* SnSi5C4Ge2 (No. 156): GFN1-xTB (tight binding) mean atomic volume 15.0 Å3/atom
* Ba2YNbO6 (Fm-3m), +0.5% biaxial strain in the (111) plane: PBE mean atomic volume 15.5 Å3/atom; vs experimental value: unstrained Ba2YNbO6 (Fm-3m): volume 14.99 Å³/atom (diffraction)
* Zr2LaKO6 (No. 121), +1.5% (100) biaxial strain: PBEsol mean atomic volume 13.9 Å3/atom
* CaSi2 (calcium disilicide) (No. 213): revTPSS mean atomic volume 21.3 Å3/atom; vs experimental value: CaSi2 (P-3m1): volume 22.25 Å³/atom (diffraction)
* VNbC (No. 156), +1.5% (11-20) biaxial strain: MACE-MPA-0 (machine-learned potential) mean atomic volume 12.8 Å3/atom
* AlGaAs2 (No. 21), +1.5% (010) biaxial strain: PET-OMAD-S (machine-learned potential) mean atomic volume 23.2 Å3/atom
* Nb4S3Se4Te (No. 156): rev-vdW-DF2 mean atomic volume 21.6 Å3/atom
* B2 RuTa (No. 221): r2SCAN+SOC mean atomic volume 15.7 Å3/atom; vs experimental value: volume 16.19 Å³/atom (diffraction)
* Hf2SeSF4 (P4/mmm): PET-MAD-S 1.6 (machine-learned potential) mean atomic volume 21.3 Å3/atom
* TiSi4C5 (No. 160): MACE-MPA-0 (machine-learned potential) mean atomic volume 11.1 Å3/atom
* cubic SrTiO3 (Pm-3m): WC mean atomic volume 11.9 Å3/atom; vs experimental value: volume 11.91 Å³/atom (diffraction)
* Nb3Hf5N8 (No. 10), ε_[100] = -1%, uniaxial: PBE mean atomic volume 11.3 Å3/atom
* Sn4NiCo (No. 129): PBE mean atomic volume 20.4 Å3/atom
* spinel cadmium gallate: PBE mean atomic volume 11.9 Å3/atom
* Au2NiPt (No. 10): PBE (remark: doubtful) mean atomic volume 15.7 Å3/atom
* B1 tantalum carbide: PBE+SOC mean atomic volume 11.2 Å3/atom; vs experimental value: volume 11.04 Å³/atom (diffraction)